Ta2VSi2 (space group P4/mbm), Hf substituting for V, 1 in 6
functional: DFT (LDA)
remark: doubtful: it includes the strain energy of another functional's geometry
substitution energy: -0.2 eV

Ge2Se3Sn6Te5 (space group Immm)
functional: PET-OMAD-S (machine-learned potential)
highest zone-centre vibration of the computed cell: 127.9 cm⁻¹

In6PtSr2 (space group P-3m1), (10-10)-oriented surface, 11.4 Å film
functional: hybrid DFT (HSE06)
remark: doubtful: it includes the strain energy of another functional's geometry
surface energy: 0.5 J/m²

Al2Fe3Si (space group P63/mmc), (10-10)-oriented surface, 4.1 Å film
functional: r2SCAN+rVV10
remark: doubtful: it includes the strain energy of another functional's geometry
surface energy: 2.1 J/m²

KBr2 (space group C2/m)
functional: DFT-PBEsol
shortest distance between two atoms: 2.540 Å

Ga2MgRh2Zn (space group P-3m1), neutral Zn_Mg center, 36-atom cell, from the pure elements
functional: MACE-MPA-0 (machine-learned potential)
formation energy: 0.6 eV

Cd7S6Se (space group R3m)
functional: hybrid DFT (HSE06)
calculated widest gap near the Fermi level: 1.715 eV
calculated gap between filled and empty levels: 1.715 eV

Al6As5P (space group C2)
functional: TASK
hole mass (harmonic mean over directions): 0.320 m_e

LaMgNO (space group Pca21), neutral Mg_La center, 32-atom cell
functional: r2SCANh
remark: doubtful
net spin moment of the cell: 1 μB

Co8Ti (space group I4/mmm)
functional: PET-OMat-S (machine-learned potential)
shear modulus (Hill average): 80.06 GPa
Young's modulus (Hill average): 209.1 GPa
elastic constant C11: 301.1 GPa
elastic constant C12: 90.06 GPa
elastic constant C13: 146.9 GPa
elastic constant C33: 244.4 GPa

Al3Cu2Hf3Rh (space group P31m), Ga_Al center, 1 in 9
functional: hybrid DFT (HSE06)
substitution energy: 0.1 eV

HNaSe (space group Ama2), P_Se center, 1 in 16
functional: DFT-PBEsol
remark: doubtful: the result may have an error that comes from the set-up or the analysis
largest spin moment on one atom: 0.118 μB

BaBi2CaZn (space group Cmc21)
functional: PET-OMat-S (machine-learned potential)
remark: without LO-TO splitting
highest zone-center phonon: 201 cm⁻¹

AlB2-type MgB2 (space group P6/mmm), Co substituting for Mg, 1 in 8
functional: DFT (LDA)
remark: doubtful: it includes the strain energy of another functional's geometry
substitution energy: 0.3 eV

Ba2LaO6Ru (space group R-3), Lu_Ba center, 1 in 6
functional: PET-OMat-S (machine-learned potential)
remark: not the ground state
substitution energy: -1.3 eV

AlGa3P3Sb (space group Pmm2), neutral P_i center, 32-atom cell, from the pure elements
functional: mBEEF
remark: doubtful: it includes the strain energy of another functional's geometry
formation energy: 3.5 eV

Hf3O (space group P6322)
functional: r2SCAN+D3(BJ)
density of states within about 0.2 eV of the Fermi level: 0.501 states/eV per atom

Cs3Hg2RbSn2 (space group Pm), Sr_Rb center, 1 in 4
functional: DFT (r2SCAN)
substitution energy: 0.1 eV

O4SiZn2 phase II, Mn_Zn center, 1 in 12
functional: hybrid DFT (HSE06)
substitution energy: -0.8 eV

K$_2$As$_3$ (space group Fmmm), substitutional Rb on the K site (8-fold site), 1 in 12
functional: SOGGA
substitution energy: 0.0 eV

Ge4La2MgRh3 (space group P-4m2)
functional: HSE03
density of states within about 0.4 eV of the Fermi level: 0.516 states/eV per atom

rhombohedral BiI3
functional: SCAN+rVV10
volume: 43 Å³ per atom
measured: volume = 42.23 Å³/atom (diffraction)

LaNiO3 (space group R-3c), Ca substituting for La, 1 in 8
functional: DFT-PBEsol
remark: doubtful
substitution energy: 2.7 eV

Al2CTa3 (space group P4132), (001)-oriented surface, 7.0 Å film
functional: DFT (r2SCAN)
surface energy: 3.0 J/m²